Calculated properties

[HSEsol] Sn7Si [R3m], +1.5% biaxial strain in the (11-20) plane, other dimensions held: calculated Eg = 0.00 eV
[DD-RSH-CAM] Mg2HfO4 [C2/m, monoclinic]: calculated Eg = 7.47 eV
[HSE] Cs2Be2PAs [P-6m2]: calculated Eg = 0.90 eV
[HSE06+D3] 1T-platinum(IV) sulfide, shear strain of +1.5% between the [1-100] and [0001] directions: calculated Eg = 1.31 eV [observed: unstrained PtS2 (P-3m1): band gap 0.7 eV (powder, quoted from Hulliger)]